DFT results

Hg3ZnSe4 (I-42m), (100)-oriented surface, 12.0 Å thick layer by DFT-r2SCAN → surface energy γ 0.4 J/m^2
HfSnS2Te2 (P-3m1), neutral S vacancy, 24-atom cell, from the pure elements by PET-OMAD-S (machine-learned potential) (remark: doubtful: it includes the strain energy of another functional's geometry) → ΔE_f 1.6 eV
YSc2Al3N6 (P-3m1), neutral Al-on-Y antisite, 48-atom cell, from the pure elements by SCAN+rVV10 (remark: doubtful: it includes the strain energy of another functional's geometry) → ΔE_f 1.1 eV
SrV3O8 (C2/m) by SOGGA → total magnetic moment per atom 0.1 μB/atom
RhSbO4 (P21/c) by MS-PBEl → theoretical smallest direct gap 1.098 eV
TiRuRhIn (F-43m) by SevenNet-0 (machine-learned potential) (remark: without LO-TO splitting) → highest phonon wavenumber at q = 0 (without LO–TO splitting) 178 cm-1
Mg3RhPd2Ga3 (P-62m), cadmium dopant on a magnesium site (Cd_Mg), 1 out of 9 by TM (remark: doubtful: it includes the strain energy of another functional's geometry) → energy of substitution 0.5 eV
2H-YCuO2 (P63/mmc) by DFT-PBEsol → a 3.515 Å, lattice constant c 11.25 Å [experiment: a = 3.522, c = 11.42 Å (powder)]